compound  space group  system  theory  atomic volume [Å³ per atom]  experiment
orthorhombic zirconium ruthenium silicide (Zr<sub>2</sub>RuSi<sub>2</sub>)  No. 71  uniaxially strained by -1% along [001]  HSE06  16.4  -
trigonal scandium indium aluminum nitride (Sc<sub>2</sub>InAl<sub>3</sub>N<sub>6</sub>)  No. 164  ε<sub>biax</sub> = -0.8% in the (0001) plane  PBEsol  9.8  -
tetragonal yttrium palladium germanide (YPd<sub>2</sub>Ge<sub>2</sub>)  No. 139  -  WC  17.9  -
monoclinic Co-Ni-Al compound Co<sub>2</sub>NiAl<sub>3</sub>  No. 12  ε<sub>biax</sub> = -3% in the (001) plane  PBEsol  11.5  -
trigonal yttrium aluminum oxide (YAlO<sub>3</sub>)  No. 156  ε<sub>biax</sub> = -3% in the (0001) plane  MACE-MPA-0 (machine-learned potential)  12.5  unstrained YAlO3 (P63/mmc): volume = 12.34 Å³/atom (diffraction)
monoclinic potassium bismuth oxide (KBiO<sub>2</sub>)  No. 15  -  MACE-MPA-0 (machine-learned potential)  20.4  volume = 18.92 Å³/atom (diffraction)
tetragonal Al-Pt-Pd compound Al<sub>2</sub>PtPd  No. 123  -  SCAN  13.9  -
trigonal strontium aluminum carbide (SrAl<sub>2</sub>C<sub>2</sub>)  No. 164  -  PBEsol  13.9  -